Calculated properties

| Crystal | Space group | Method | Volume [Å³ per atom] | observed |
|---|---|---|---|---|
| PbCuPr | P6$_{3}$/mmc, #194 | r²SCAN | 25 | - |
| PdPbBr$_{6}$ | P4$_{2}$/m, #84 | r²SCAN+rVV10 | 30 | - |
| LiAlH4 | P3121 | r²SCAN | 13 | LiAlH4 (P21/c): volume = 11.47 Å³/atom (diffraction) |
| In$_{3}$Na$_{3}$Te$_{2}$Se$_{4}$ | R3m, #160 | r²SCAN | 26 | - |